{"compound": "3C-SiC", "space_group": "F-43m", "system": "+1% uniaxial strain along [110]", "method": "PBEsol on HSE06 bands + spin-orbit coupling", "electron mobility averaged over all directions at 300 K [cm²/Vs]": 2325, "electron mobility along the stress direction at 300 K [cm²/Vs]": 3172, "average μe perpendicular to the stress direction at T = 300 K [cm²/Vs]": 1901, "Tr(μh)/3 at T = 300 K [cm²/Vs]": 212.6, "μh along the stress axis at 300 K [cm²/Vs]": 122.6, "average μh normal to the stress axis at 300 K [cm²/Vs]": 257.6, "expt.": "unstrained SiC (F-43m): electron mobility = 800 cm²/(V s) (295 K, Hall mobility); unstrained SiC (β (cubic), F-43m): hole mobility = 50 cm²/(V s)"}